NdRh3B (Pm-3m): theory against experiment

Volume. Calculations give 14.63 Å³/atom with PBEsol, 15.51 Å³/atom with CHGNet 0.3.0 (machine-learned potential) and 15.13 Å³/atom with r2SCAN. Experiment gives 14.92 Å³/atom (diffraction).

Lattice constant a. Calculations give 4.183 Å with PBEsol. Measurements give 4.21 Å (diffraction), 4.206 Å (cubic perovskite, powder XRD) and 4.214 Å (polycrystal, powder X-ray diffraction).

Net moment. Calculations give 0.499 μB/atom with WC and 0.501 μB/atom with PBEsol. Measurements give 0.46 μB (saturation moment per atom, polycrystal, magnetization at 2 K in 120 kOe).